Simulation summary

compound & space group & functional & remark & average volume per atom [Å³/atom] & experiment \\
\hline
CsCl-type AuTm & Pm3̄m & GGA-PBEsol & - & 21 & volume 21.73 Å³/atom (diffraction) \\
calcium tantalum oxide (CaTa₄O₁₁) & P6₃22 & revPBE+D3 & - & 13 & volume 12.81 Å³/atom (diffraction) \\
fluorite zirconium dioxide & - & r²SCAN & - & 11 & volume 10.99 Å³/atom (diffraction) \\
rock-salt potassium bromide & - & MS2 & - & 36 & volume 35.69 Å³/atom (diffraction) \\
mercuric fluoride (HgF₂) & Fm3̄m & RPBE & - & 16 & volume 14.17 Å³/atom (diffraction) \\
Ta₂K₃AsSe₁₁ & Cc & r²SCAN & - & 29 & volume 27.78 Å³/atom (diffraction) \\
TlCr5Se8 & C2/m & AM05 & - & 20 & volume 20.76 Å³/atom (diffraction) \\
MnGa4 & Im-3m & GGA-PBE & - & 18 & - \\
praseodymium iron phosphide (PrFe₄P₁₂) & Im3̄ & r2SCAN0 & - & 14 & volume 14.03 Å³/atom (diffraction) \\
monoclinic potassium hexafluoroyttrate & - & r2SCAN+D4 & - & 18 & - \\
Mn₂Sc Laves phase & - & r2SCAN+rVV10 & - & 16 & - \\
NaCl-type potassium hydride & - & MS2 & - & 23 & volume 23.15 Å³/atom (diffraction) \\
palladium(II) selenide (PdSe) & P4₂/mbc & rVV10 & - & 21 & volume 19.50 Å³/atom (153 K, diffraction) \\
CaZn2 & Imma & optB86b-vdW & - & 20 & - \\
potassium cyanide (KCN) & Pmmn & PBE0 & - & 23 & - \\
rutile-type ruthenium(IV) oxide & - & DFT-LDA & - & 10 & volume 10.45 Å³/atom (diffraction) \\
rhenium tetraboride (ReB₄) & P6₃/mmc & rev-vdW-DF2 & - & 8 & - \\
beta-germanium disulfide & P2₁/c & HSE & it relaxed far from the starting structure & 31 & volume 25.78 Å³/atom (diffraction) \\
yttrium tritelluride (YTe₃) & Cmcm & vdW-DF3-opt2 & - & 30 & - \\
B19 TiPt & Pmma & r2SCAN+D3 & - & 15 & TiPt (Pm-3m): volume 16.26 Å³/atom (diffraction) \\
L21 AlTiCo₂ & - & vdW-DF3-opt2 & - & 12 & - \\
pyrite-type zinc disulfide & - & GGA-PBE & - & 18 & - \\
spinel cadmium chromium selenide & Fd3̄m & GGA-PBEsol & - & 22 & volume 22.07 Å³/atom (diffraction) \\
zinc antimonate (ZnSb₂O₆) & P4₂/mnm & GGA-PBE & - & 12 & volume 11.19 Å³/atom (diffraction) \\